- trigonal AsB4P3 (P3m1, No. 156): rMGGAC orientationally averaged effective hole mass (harmonic average) 0.323 m₀
- SrPd2In (P63/mmc): SevenNet-l3i5 (machine-learned potential) C44 15.27 GPa, VRH Poisson's ratio 0.324, polycrystalline longitudinal elastic wave velocity vl 3.264 km s⁻¹, transverse elastic wave velocity in the polycrystal 1.667 km s⁻¹, Debye temperature (elastic) 192.2 K
- CaO2 (I41/amd): SCAN (remark: doubtful: it includes the strain energy of another functional's geometry) ΔHf -1.43 eV/atom [measured: CaO2 (CaC2 type, I4/mmm): formation enthalpy = -157.5 kcal/mol (298 K)]
- orthorhombic Al4CuRh (Cmmm, No. 65): PET-OMat-S (machine-learned potential) lowest ω_opt(Γ) (< 0 if imaginary) -95.20 cm-1
- orthorhombic GeIn2La6Sn (F222, No. 22): r²SCAN electronic density of states near the Fermi level (within about 0.2 eV) 0.777 states/eV per atom
- triclinic C9H11ClN2O (P-1, No. 2), at a pressure of 2 GPa: r²SCAN+D4 calculated minimum direct band gap 2.897 eV
- BC8 Si, -3% axial strain in the [110] direction: GGA-PBEsol volume per atom 17.8 Å³ per atom [measured: unstrained Si (Ia-3): volume = 18.26 Å³/atom (diffraction)]
- cubic Br4Cs3Rb (Im-3m, No. 229), in the Cs3RbCl4 lattice: LDA calculated energy band gap 4.31 eV
- tetragonal Cl2CuO2Sr2 (I4/mmm, No. 139), +3% strain along [110], no Poisson relaxation: r²SCAN average nearest-neighbor distance 2.432 Å, shortest bond length from Cu to its first coordination sphere 2.011 Å, largest Cu–ligand distance in the first coordination shell 2.011 Å
- tetragonal MnNi6Zn (P4/mmm, No. 123): r²SCAN electronic density of states near the Fermi level (within about 0.2 eV) 0.588 states/eV per atom, spin polarisation of the electronic states near the Fermi level -44.04 %, max. atomic spin moment ms 3.569 Bohr magnetons
- rhombohedral As3B7Sb4 (R3, No. 146): r²SCAN density ρ 5.786 g/cc, average nearest-neighbor distance 2.139 Å, cell parameter a 9.455 Å, c-axis lattice parameter 8.758 Å, mean distance between the boron site and the 4 closest atoms 2.192 Å
- rhombohedral C2CaO6Pb (R-3, No. 148): GGA-PBEsol median energy of optical excitations 7.514 eV, orientationally averaged effective hole mass (harmonic average) 2.804 m₀
- MnCoGe (Pnma): r²SCAN volume per atom 13.0 Å³ per atom
- LaAgIn2Al (I-4m2): PBEsol+D3 electronic density of states near the Fermi level (within about 0.2 eV) 0.247 states/eV per atom
- C16H24B2P2 (P-1): rVV10 volume per atom 9.3 Å³ per atom [measured: volume = 9.55 Å³/atom (99 K, diffraction)]
- monoclinic Al3CoTi4 (Cm, No. 8), -0.5% biaxial strain parallel to (001): r²SCAN cell parameter a 10.48 Å, lattice constant b 3.008 Å, c-axis lattice parameter 9.082 Å, density ρ 4.502 g/cc, average nearest-neighbor distance 2.606 Å, shortest bond length from Al to its first coordination sphere 2.531 Å
- tetragonal CoIn6 (P4/mmm, No. 123), +1% axial strain in the [100] direction: r²SCAN electronic density of states near the Fermi level (within about 0.2 eV) 0.603 states/eV per atom, energy relative to the unstrained structure 0.596 meV atom⁻¹, uniaxial tensile stress (negative in compression) 0.722 GPa
- tetragonal CoPd5Si3 (I-4m2, No. 119): HSE ΔHf -0.61 eV/atom
- monoclinic NiPd2Rh7 (C2, No. 5), +1.6% (001) biaxial strain, out-of-plane dimension fixed: HSE magnetic moment 1.16 μ_B/atom
- LaTaN2O (P4mm): r²SCAN electron band mass 0.22 m₀
- rhombohedral As4Ga7P2Sb (R3m, No. 160), at a pressure of 4 GPa: r²SCAN volume per atom 21.7 Å³ per atom
- K2Ag2TiS4 (P1): r²SCAN (remark: doubtful) electron band mass 5.83 m₀
- Li2CdGeSe2Te2 (Ama2): rSCAN (remark: doubtful: it includes the strain energy of another functional's geometry) ΔHf -0.62 eV/atom
- tetragonal Ba3Mg4Na (P4/mmm, No. 123): r²SCAN ΔHf 0.02 eV/atom
- trigonal Ga2MgRh2Y (P-3m1, No. 164): MS0 volume per atom 17.4 Å³ per atom
- monoclinic KN5O2P (P2_1/c, No. 14): GGA-PBEsol GH 5.09 GPa, isotropic Young's modulus in the Voigt–Reuss–Hill (VRH) scheme 13.40 GPa, VRH Poisson's ratio 0.316, polycrystalline longitudinal elastic wave velocity vl 3.089 km s⁻¹, transverse elastic wave velocity in the polycrystal 1.602 km s⁻¹, Debye temperature (elastic) 211.8 K
- tetragonal AgMgP (P4/nmm, No. 129): HSE lowest ω_opt(Γ) (< 0 if imaginary) 60.53 cm-1
- Mn2FeCoNi2 (P3m1): GGA-PBEsol electronic density of states near the Fermi level (within about 0.2 eV) 1.454 states/eV per atom, spin polarisation of the electronic states near the Fermi level -23.46 %, max. atomic spin moment ms 3.096 Bohr magnetons
- tetragonal Au4Mg3Nb (P4/mmm, No. 123), -1% biaxial strain parallel to (001): GGA-PBEsol energy relative to the unstrained structure 1.153 meV atom⁻¹, mean in-plane normal stress in the tension-positive convention -1.006 GPa
- monoclinic P3Sr (C2/m, No. 12), at a pressure of 3 GPa: sX-LDA calculated energy band gap 0.00 eV
- TaNbZn4Tl2 (P4/mmm), -1% biaxial strain in the (110) plane: GGA-PBEsol electronic density of states near the Fermi level (within about 0.4 eV) 0.309 states/eV per atom, energy relative to the unstrained structure 2.778 meV atom⁻¹, mean in-plane normal stress in the tension-positive convention -2.524 GPa
- Cd4S2SeTe (P-4m2): GGA-PBEsol volume per atom 27.6 Å³ per atom